Zr3Zn11 [Immm], (123) surface by r²SCAN -> specific surface energy 1.50 J/m2
Ti3C2N(1 0 3) surface [Immm] by r²SCAN -> specific surface energy 1.61 J/m2
CuC6H10O4N2·2H2O [P2_1] by r2SCAN+rVV10 -> volume 8.1 A^3/atom [lab value: volume = 8.85 Å³/atom (296 K, diffraction)]
Na2SiTe4 [P21/c] by HSEsol -> formation energy from the elements -0.52 eV/atom
TiSn2O6 [P4_2/mnm] by r²SCAN -> volume 11.6 A^3/atom
Sb4SiS8 [F-43m] by HSE06 -> calculated E_gap 1.59 eV
PbSc3N2(10-12) surface [P6_3/mmc] by r2SCAN+rVV10 -> specific surface energy 1.66 J/m2
Pt2ThO6 [P-31m], NSP calculation by r²SCAN -> volume 13.2 A^3/atom